DFT results

gaseous AlMe(SiMe3) (name: methyl(trimethylsilyl)aluminium) was studied in CCSD(T)//ωB97X-D3(BJ) (remark: not checked against measurements), where its vertical ionization energy equals 6.48 eV, its adiabatic ionization energy equals 5.71 eV, its vertical electron affinity equals 0.74 eV, its adiabatic electron affinity equals 1.18 eV and its anion vertical detachment energy equals 1.49 eV.
Within r2SCAN+rVV10, a cluster of 5 Sb atoms on graphene (without surface reaction) (remark: this method missed its lab check) is found to have an energy of the heaped or upright form less the flat-lying form of -0.86 eV.
Fe<sub>Ga</sub> in wurtzite GaN (space group P6<sub>3</sub>mc) (lowest-energy structure taken separately for each charge) was studied in HSEsol (remark: not checked against measurements), where its transition level above valence band (0/-1) equals 2.80 eV, its pressure coefficient of the transition level's height above the valence band (0/-1) equals 12 meV/GPa and its pressure coefficient of the transition level's depth below the conduction band (0/-1) equals 25 meV/GPa. Experiment gives GaN (P63mc) a defect level below the conduction band of 0.58 eV (for Fe, acceptor, Ga site, electron trap E3, DLTS).
The reaction Zn(CH3)2(g) + H* → ZnCH3* + CH4(g) (exchange with a surface group; the molecule's C atom bonds to the surface group's H atom, and the rest of the molecule stays on the surface) at a surface P atom on H-covered 2×2 In<sub>0.5</sub>Ga<sub>0.5</sub>P(001) surface (one H atom per surface dimer, 1.28 nm² supercell) was studied in transition-state theory on ωB97M-V//r2SCAN+rVV10 (remark: not checked against measurements; one random arrangement of the alloy), where its log10 of the rate of crossing the barrier in s⁻¹ (from the gas at 1 Torr, per free site, 400 °C) equals -3.1, its log10 of the rate of crossing the barrier in s⁻¹ (from the gas at 1 Torr, per free site, 550 °C) equals -2.1, its log10 of the rate of crossing the barrier in s⁻¹ (from the gas at 1 Torr, per free site, 700 °C) equals -1.4, its log10 of the rate constant of crossing the barrier in s⁻¹ (from the adsorbed state, 400 °C) equals 3.8, its log10 of the rate constant of crossing the barrier in s⁻¹ (from the adsorbed state, 550 °C) equals 5.5 and its log10 of the rate constant of crossing the barrier in s⁻¹ (from the adsorbed state, 700 °C) equals 6.6.
The reaction O-H* + SiMe(OMe)3 → O-SiMe(OMe)2* + MeOH (first ligand exchange) on SiO<sub>2</sub> (amorphous, OH coverage 4.1 nm⁻²) (1.45 nm² surface cell) was studied in r2SCAN+rVV10 (remark: this method missed its lab check on barriers; one patch of a glass that a learned potential made), where its activation barrier (from the adsorbed state) equals 1.28 eV, its transition-state energy (relative to the separated reactants) equals 0.02 eV, its reverse barrier (from the adsorbed products) equals 1.21 eV and its overall barrier (largest rise from any state to a later one, desorption included) equals 1.28 eV.
Within r²SCAN, the 28 Zn atoms in amorphous mixed oxide of indium, gallium and zinc in the atomic proportions 2:1:2 (quenched, defect-free, sample ID 1) (remark: not checked against measurements; a learned potential made the glass) is found to have a mean initial-state Zn 1s binding-energy shift (of the 21 bonded to 4 O, relative to the mean of all) of 0.04 eV and a mean initial-state Zn 1s binding-energy shift (of the 6 bonded to 5 O, relative to the mean of all) of -0.17 eV.
Within r2SCAN with semicore states, an O atom (bonded to 1 In, 1 Ga and 1 Zn at 1.85 to 2.07 Å) in amorphous InGaZnO4 (cooled at 270 K/ps) (defect-free, quenched sample 3) (remark: such values missed their lab check; a learned potential made the glass) is found to have a quadrupole coupling C_Q of ¹⁷O of 4.76 MHz.
Ni<sub>Be</sub> in wurtzite BeO (space group P6<sub>3</sub>mc) (Δμ<sub>i</sub> = 0 for all elements, relative to the elemental phases) was studied in r2SCAN with HSE06 band edges (remark: not checked against measurements), where its formation energy with Fermi level in mid gap equals 5.40 eV and its most stable charge with Fermi level in mid gap equals 0.00 e.
LiPdAl<sub>2</sub> (space group Fm-3m) was studied in GGA-PBEsol, where its lattice constant a equals 6.047 Å. Experimentally, LiPdAl2 (Fm-3m) has a = 6.046 Å (diffraction).
The reaction Si-O + H2 → Si-H + H-O of one molecule with one Si-O bond in porous OSG (SiCOH) with CH3/Si = 2/3 (Si<sub>27</sub>C<sub>18</sub>O<sub>45</sub>H<sub>54</sub> cell) (for one representative 1.63 Å Si–O bond, attacked Si coordinated by 3 O and 1 C, leaving O by 2 Si, Si–O–Si angle 133°) was studied in PBE0-D3(BJ) on r2SCAN+rVV10 geometries (remark: barely checked against measurements; the glass is a bond-switching model; probably about 0.2 eV too low, to judge by coupled cluster on molecules), where its transition-state energy (relative to the free gas and the empty glass) equals 2.68 eV and its activation barrier (from the molecule's lowest state beside the bond) equals 2.78 eV.
Within ωB97M-V/SMD//B3LYP-D4, the aqueous cleavage of the Si-Ge bond of Si(OSiH3)(GeH3)2-GeH3 (a cluster model of SiGe under its native oxide) by water (direct pathway with no adduct intermediate, in pure water, 3 extra water molecules treated explicitly) (remark: this method missed its lab check; ωB97M-V's barriers for Ge and SiGe are far above those from measured etch rates) is found to have a gas-phase electronic part of the Gibbs energy barrier at 25 °C of 92.0 kJ/mol, a continuum solvation part of the Gibbs energy barrier at 25 °C of -51.2 kJ/mol, a zero-point part of the Gibbs energy barrier at 25 °C of -2.1 kJ/mol, a thermal enthalpy part of the Gibbs energy barrier at 25 °C of -0.7 kJ/mol and an entropic (-TΔS) part of the Gibbs energy barrier at 25 °C of 48.2 kJ/mol.
Within r²SCAN, an In atom (bonded to 6 O; to 5 O without the defect; 3.01 Å from the defect) at an O vacancy (charge +2; the missing O was bonded to 2 In and 1 Zn; nearest metals In at 2.1 Å, Zn at 2.2 Å, In at 2.3 Å, Zn at 2.9 Å and In at 2.9 Å) in In-Zn-O in the amorphous phase (In:Zn at. ratio 1:1) (remark: such values missed their lab check, which had only other elements; a learned potential made the glass) is found to have a quadrupole coupling C_Q of ¹¹⁵In of 341 MHz and a field-gradient asymmetry η of 0.17.
a substrate-free Hf<sub>0.5</sub>Zr<sub>0.5</sub>O<sub>2</sub> film 3 cation layers thick, cut parallel to the (011) plane of the antipolar Pbca crystal (pristine surface, alternating planes of hafnium and zirconium, indexed using lattice parameters 10.0, 5.2 and 5.1 Å) was studied in r2SCAN+rVV10 (remark: this method missed its lab check; the film left that phase as it relaxed, and what it became depends on the search), where its change from the bulk in the spacing between cation layers 1 and 2 (counted from the face with the higher vacuum level) equals -18.9 % and its change from the bulk in the spacing between cation layers 2 and 3 (counted from the face with the higher vacuum level) equals -1.1 %.
Cr<sub>Ge</sub> in cristobalite-like GeSe<sub>2</sub> (space group I-42d) was studied in r2SCAN+rVV10, where its unpaired electrons (charge +1) equals 1, its unpaired electrons (charge 0) equals 2, its unpaired electrons (charge -1) equals 3, its unpaired electrons (charge -2) equals 4, its local moment on the Cr atom (charge +1, in its PAW sphere) equals 1.88 μB and its local moment on the Cr atom (charge 0, in its PAW sphere) equals 2.16 μB.
the gas-phase electron-impact dissociative ionization MoOCl<sub>4</sub> + e⁻ → O⁺ + MoCl<sub>4</sub> + 2e⁻ was studied in PBE0-D3(BJ)//ωB97X-D3(BJ) (remark: not checked against measurements), where its thermochemical threshold energy at 0 K equals 18.28 eV.
Within HSE06 on r2SCAN geometries, the antiphase boundary on (110) in InP (space group F-43m) (after sliding sideways from the ideal structure, under 3% compressive strain along the plane's normal, counting the work against that constant stress) (remark: not checked against measurements) is found to have a fault energy of 471 mJ/m².